DFT results

We ran DFT-LDA on Ce1 Ir9 La2 (R3m, rhombohedral) and found that its cell volume per atom is 17.7 Å^3/atom.
When Ga1 In1 O3 (R32, rhombohedral) is calculated with MACE-MPA-0 (machine-learned potential), the cell volume per atom is 11.6 Å^3/atom. As measured, Ga1 In1 O3 (P63/mmc) has a volume of 11.42 Å³/atom (diffraction).
When Ge1 N4 Si1 Zn2 (Pc, monoclinic) is calculated with GGA-PBE, the cell volume per atom is 11.2 Å^3/atom.
We ran EAM (force field) on L12 AlCu3 and found that its cell volume per atom is 12.0 Å^3/atom.
When ordered Sn0.5Si0.5O2 (Cmmm, orthorhombic) is calculated with PET-OMAD-S+D3(BJ) (machine-learned potential), the cell volume per atom is 9.8 Å^3/atom.
We ran GGA-PBEsol on Al4 O8 Pb1 Sn1 (Pm, monoclinic) and found that its cell volume per atom is 14.1 Å^3/atom.
When PtNiGe2 (Pmc21) is calculated with SevenNet-0 (machine-learned potential), the cell volume per atom is 15.2 Å^3/atom.
We ran MACE-MPA-0 (machine-learned potential) on Hg1 Mg2 Se3 (Imm2, orthorhombic) and found that its cell volume per atom is 28.4 Å^3/atom.